Calculations on a Sn atom occupying a Sb lattice site in tetragonal dimanganese antimonide (No. 129) (1 in every 8 substituted) with PET-OMat-S (machine-learned potential) (remark: not the ground state) yield a substitution energy E_sub of 0.31 eV. With r2SCAN, we obtain for YRu2Si2 (No. 139) a lattice parameter a of 4.167 angstrom and a c-axis lattice parameter of 9.534 angstrom. In experiments on it, a = 4.158, c = 9.546 Å (ThCr2Si2-type body-centered tetragonal, quoted experimental structure). Calculations on a neutral Se interstitial in ZrSSe (P63mc) (24-atom cell, from the pure elements) with PBE+D3(BJ) yield a defect formation enthalpy ΔH_f of 0.48 eV. With PBEsol, we obtain for the (010) surface of lautite (CuAsS) (Pnma) (5.6 Å film) a surface energy σ of 0.49 J/m². Calculations on Al6As2PSb3(010) surface (No. 8) (thickness t = 12.5 Å) with PBEsol yield an average nearest-neighbour interatomic distance of 2.476 angstrom, a slab thickness between the outermost nuclei of 11.42 angstrom and a smallest interatomic separation of 2.385 angstrom. With PBE, we obtain for the (100) surface of rammelsbergite (NiAs2) (Pnnm) (7.1 Å film) (remark: doubtful: it includes the strain energy of another functional's geometry) a surface energy σ of 1.19 J/m². With vdW-DF-C09, we obtain for a neutral Sn antisite on the Mn site in ilmenite-type manganese metastannate (No. 148) (40-atom cell, μ_i = μ_i(pure element)) (remark: doubtful: it includes the strain energy of another functional's geometry) a defect formation enthalpy ΔH_f of 0.91 eV. With LDA, we obtain for a 2D sheet of CuSnO2 (No. 99) (2L) (remark: doubtful) an electronic DOS in a window of about ±0.2 eV centered on the Fermi energy of 0.312 states/eV per atom. With PBE0@PBE, we obtain for the (0001) surface of CO2 (P3121) (4.6 Å film) a valence band maximum below the vacuum level of 11.06 eV. With r2SCAN, we obtain for NaCl-type gallium(III) nitride(001) surface (thickness t = 12.7 Å) a valence band maximum below the vacuum level of 4.79 eV. In experiments on GaN (P63mc), the ionisation energy is 7.5 eV (p-type; sum of electron affinity and band gap). Calculations on the (10-10) surface of wurtzite CdSe (P63mc) (14.9 Å film) with HSE06@PBE yield a calculated smallest direct gap of 1.824 eV. Experiment gives bulk CdSe (P63mc) a band gap of 1.7 eV (300 K). With PBE, we obtain for L10 MnGa(110) surface (No. 123) (thickness t = 9.6 Å) an E_vac − E_F of 4.53 eV. With PBEsol, we obtain for ordered Hg0.5Zn0.5Se0.5Te0.5 (No. 160) a compression modulus of 51 GPa. Calculations on a neutral Cd vacancy in MgCdZn2O4 (Pm) (32-atom cell) with PBEsol yield a mean outward relaxation of the nearest neighbours around the defect of 0.112 angstrom and a maximum atomic displacement in the host lattice of 0.439 angstrom. With HSE06@PBE, we obtain for ordered In0.5Ga0.5P(11-20) surface (No. 156) (thickness t = 4.0 Å) a conduction band minimum below the vacuum level of 3.51 eV. With LAK, we obtain for Pd2AsPBr2 (No. 4) (remark: doubtful: it includes the strain energy of another functional's geometry) an enthalpy of formation of -0.27 eV atom⁻¹.